Co3FePd3(100) in Imm2, no. 44 (4.0 Å film) was studied in GGA-PBEsol, where its work function equals 4.56 eV.
Within r²SCAN, Te-site Bi (Bi(Te)) in AgFSrTe in P4/nmm, no. 129 (1 in 8) is found to have a lattice constant a of 4.322 Å, a lattice constant c of 9.797 Å, a mean distance from the doped site to its 4 nearest neighbours of 2.873 Å and a change in volume per atom of 0.594 %.
Within PET-OMat-S (machine-learned potential), CrPTi in P-62m, no. 189 is found to have a volume of 12.8 Å³/atom. Experimentally, CrPTi (P-62m) has a volume of 12.96 Å³/atom (diffraction).
A neutral Se-on-S antisite (Se(S)) in Pb7S2Se2Te3 in C2/m, no. 12 (42-atom cell) was studied in HSE, where its mean outward shift of the defect site's first shell of neighbours equals 0.060 Å and its largest shift of a host atom equals 0.063 Å.
Co6Fe6NiPt in Amm2, no. 38 was studied in r²SCAN, where its density of states within about 0.4 eV of the Fermi level equals 0.761 states/eV per atom, its spin polarisation near the Fermi level equals -62.41 % and its largest spin moment on one atom equals 2.982 μB.
Within GGA-PBEsol, CoScZr2(100) in Pnma, no. 62 (9.2 Å film) is found to have a work function of 3.61 eV.
Within r2SCAN+D3(BJ), a two-dimensional crystal of Mo2SSe5W in Cm, no. 8 (1 layer) is found to have a mean electron effective mass of 0.47 m_e.
vacancy-ordered double perovskite Cs2TeCl6 in Fm-3m was studied in HSE, where its formation energy equals -1.36 eV/atom.
arsenopyrite-type AsFeTe(010) (9.1 Å film) was studied in N12-SX, where its theoretical smallest direct gap equals 1.148 eV.
BaN4WZr in P21/m, no. 11 was studied in PET-OMAD-S (machine-learned potential) (remark: without LO-TO splitting), where its highest zone-center phonon frequency equals 957 cm-1.
A neutral vacancy on the P sublattice (V(P)) (site 2 of 2) in Cd2P2O7 (cadmium pyrophosphate) in P-1, no. 2 (44-atom cell, from the pure elements) was studied in GGA-PBEsol (remark: doubtful: the cell isn't fully relaxed), where its formation energy equals 11.31 eV.
Cd4Hg2SSeTe4 in C222, no. 21 was studied in DFT-LDA, where its shear modulus (Hill average) equals 13.57 GPa, its Young's modulus (Hill average) equals 37.55 GPa, its highest zone-centre vibration of the computed cell equals 266.4 cm⁻¹, its Poisson's ratio (Hill average) equals 0.383, its longitudinal speed of sound in a polycrystal equals 3.289 km/s and its transverse speed of sound in a polycrystal equals 1.431 km/s.
Cd3Mg2S4Se(100) in Imm2, no. 44 (8.2 Å film) was studied in r2SCAN+rVV10, where its ionization energy equals 6.39 eV.
Hf5Rh4Ti(101) in P4/mmm, no. 123 (9.6 Å film) was studied in PET-OMat-S (machine-learned potential), where its surface energy equals 1.98 J/m2.
Within rev-vdW-DF2, B4P3N in Imm2 is found to have a volume of 14.4 Å³/atom.
pseudobrookite O5Sc2Ti(001) (10.0 Å film) was studied in DFT-LDA, where its ionization energy equals 7.61 eV.